PBE predicts that Al substituting for Zn (9-fold site) in Zn5In (space group R32) (1 in 20) (remark: doubtful) has an energy of substitution of 0.30 eV.
r2SCAN+rVV10 gives a nanosheet of alpha-PbO (space group P4/nmm) (2 layers) a theoretical minimum direct band gap of 2.587 eV. In experiments on bulk PbO (P4/nmm), the smallest direct gap is 2.84 eV (300 K, optical absorption).
revPBE gives a (010) slab of m-ZrO₂ (10.5 Å film) a theoretical minimum direct band gap of 2.052 eV. In the lab, bulk ZrO2 (monoclinic, P21/c) shows a smallest direct gap of 5.3 eV (electron energy loss spectroscopy).
vdW-DF-cx gives the (111) surface of SrBi3 (space group Pm-3m) (14.4 Å film) a surface formation energy of 0.62 J m-2.
r²SCAN predicts that a Pb atom occupying an Al lattice site (Pb_Al) in cubic AlP (1 in 16) has a maximum site-projected spin moment of 0.085 μB.
GFN1-xTB (tight binding) gives a Bi atom occupying a Mo lattice site (Bi_Mo) in a sheet of NbMoS₄ (under -1% of biaxial strain in its plane, 16.7% Bi) an electronic density of states near the Fermi level (within about 0.4 eV) of 0.469 states/eV per atom.
PET-OMAD-S (machine-learned potential) predicts that the (110) surface of B2 IrAl (space group Pm-3m) (19.0 Å film) has a surface formation energy of 2.05 J m-2.
PET-OMAD-S (machine-learned potential) predicts that Al₄Sb₂AsBi (space group I4̄2m) has an atomic volume of 28.1 Å³ per atom.
PET-OMat-S (machine-learned potential) gives a neutral H interstitial defect (Hᵢ) in D022 VNi₃ (36-atom cell, Ni-rich) an energy of formation of 0.13 eV.
PBE gives the (110) surface of zinc-blende GaP (space group F-43m) (7.7 Å film) a surface formation energy of 0.73 J m-2. As measured, the (110) surface of GaP (F-43m) has a surface energy of 1.5 J/m² (single crystal, (110) face, indentation bend fracture).
r²SCAN predicts that the (11-20) surface of Cr2SbTe (space group P-6m2) (8.0 Å film) has an E_vac − EF of 4.56 eV.
SevenNet-l3i5+D3(BJ) (machine-learned potential) predicts that Zn₅S₂Se₂Te (space group I4̄m2) has an atomic volume of 22.4 Å³ per atom.